Q: What does DFT-r2SCAN give for LiSc<sub>2</sub>NbO<sub>6</sub> (R3, no. 146)?
A: The calculated minimum vertical band gap is 4.342 eV.

Task: estimate the r2SCAN+rVV10 result for WRu<sub>2</sub>Ni<sub>3</sub>Al<sub>4</sub> (P4mm, no. 99) (remark: doubtful: it includes the strain energy of another functional's geometry).
Answer: enthalpy of formation -0.54 eV per atom

Q: What does DFT-r2SCAN give for SiF<sub>4</sub> (C2/c, no. 15)?
A: The calculated band-gap energy is 8.88 eV.

Task: estimate the rSCAN result for ScZr<sub>2</sub>Au<sub>3</sub>Al<sub>3</sub> (Amm2, no. 38) (ε<sub>biax</sub> = -1% in the (001) plane).
Answer: average DOS within approximately ±0.2 eV of the Fermi level 0.357 states/eV per atom

Task: estimate the WC result for ZrRhPdCo (Pmmm).
Answer: average DOS within approximately ±0.2 eV of the Fermi level 0.885 states/eV per atom, average v<sub>F</sub> 2.862 10⁵ m/s, spin polarization near the Fermi level -65.95 % and highest spin moment of any atom 1.427 μB

Experimentally, C18H10F2N2O4 (P-1) has a volume of 10.92 Å³/atom (293 K, diffraction).
Task: estimate the vdW-DF3-opt1 result for C<sub>18</sub>H<sub>10</sub>F<sub>2</sub>N<sub>2</sub>O<sub>4</sub> (P-1, no. 2).
Answer: atomic volume 9.7 Å^3/atom

Task: estimate the DFT-PBEsol result for anti-CdI2-type Ti<sub>2</sub>O (P-3m1, no. 164) (under uniaxial strain of -3% in the [1-100] direction).
Answer: calculated band-gap energy 0.00 eV

When unstrained SiSe2 (Ibam) is measured, the volume is 28.28 Å³/atom (diffraction).
Q: What does r2SCAN+D3(BJ) give for SiSe<sub>2</sub> (P-3m1, no. 164) (ε<sub>biax</sub> = +1.5% in the (0001) plane)?
A: The atomic volume is 22.0 Å^3/atom.

Task: estimate the PET-OMAD-S (machine-learned potential) result for Nb<sub>4</sub>Ga<sub>3</sub> (P6/mmm, no. 191) (under uniaxial strain of -0.5% in the [1-100] direction).
Answer: atomic volume 16.1 Å^3/atom

Q: What does DFT-HSE06 give for Au<sub>4</sub>Cu<sub>4</sub>Ge (I4/mmm, no. 139)?
A: The atomic volume is 15.2 Å^3/atom.

Q: What does r2SCAN+rVV10 give for FeAg<sub>3</sub> (Pm-3m, no. 221) (remark: not the ground state)?
A: The average DOS within approximately ±0.2 eV of the Fermi level is 1.219 states/eV per atom, the average v<sub>F</sub> is 2.812 10⁵ m/s, the spin polarization near the Fermi level is -75.05 % and the highest spin moment of any atom is 3.192 μB.

Q: What does DFT-PBEsol give for MgPd<sub>5</sub>Sn (P4/mmm, no. 123)?
A: The enthalpy of formation is -0.45 eV per atom.